First-principles data

GGA-PBEsol run on V2CN (P3m1) finished: calculated band gap = 0.00 eV
HISS run on TaSi (Cmcm) finished: calculated band gap = 0.00 eV
HSE run on ordered AlAs0.25P0.75 (Pmm2) finished: calculated band gap = 2.02 eV
DD-r2SCANH+SOC run on Rb2Li2TeSe (Imma) finished: calculated band gap = 3.88 eV
rSCAN run on LiLaS2 (R3m) finished: calculated band gap = 2.66 eV
HSE run on Ti4GaSn (P-6m2), under biaxial strain of -1.5% in the (11-20) plane finished: calculated band gap = 0.00 eV
PBE0 run on gallium antimonide, sheared by +3.6% between the [001] and [110] axes finished: calculated band gap = 1.30 eV [measured: unstrained GaSb (F-43m): band gap = 0.8 eV (80 K, optical absorption edge)]
HSE12 run on HfZr2TiO8 (Imm2) finished: calculated band gap = 4.68 eV